First-principles data

ordered Cd$_{0.25}$Zn$_{0.75}$Se (Amm2, no. 38) was studied in HSE06@PBE, where its computed band gap equals 1.76 eV. When Cd0.25Zn0.75Se (alloy, F-43m) is measured, the band gap is 2.46 eV (film, 15 K, photoluminescence).
TiPtS2Se2 (P-3m1) was studied in GFN1-xTB (tight binding) (remark: doubtful: it relaxed to a cell whose proportions differ from the given one's by over 8%), where its volume equals 17.8 Å³/atom.
MgCdZn$_2$S$_4$ (P3m1, no. 156) (-1% biaxial strain in the (0001) plane) was studied in GGA-PBEsol, where its static dielectric constant equals 8.6.
PF$_4$Br (P4/nmm, no. 129) (on the lattice of PF4I) was studied in DFT-LDA (remark: doubtful), where its hole mass (harmonic mean over directions) equals 2.763 m_e.
Within r²SCAN, MgCuPCl (R3m) is found to have a computed band gap of 0.00 eV.
Within GGA-PBE, shandite Co$_3$In$_2$S$_2$ is found to have a density of states within about 0.2 eV of the Fermi level of 0.700 states/eV per atom.
CuAlTe$_2$ (I$\bar{4}$2d, no. 122) (-2.4% uniaxial strain along [110]) was studied in HSE, where its computed smallest direct gap equals 1.920 eV. When unstrained CuAlTe2 (I-42d) is measured, the band gap is 2.06 eV.
Tl$_2$CO$_3$ (C2/m, no. 12) (+1.5% biaxial strain in the (010) plane) was studied in r²SCAN, where its longest distance from C to its first shell of neighbours equals 1.304 Å and its strain normal to the (010) plane equals -1.196 %.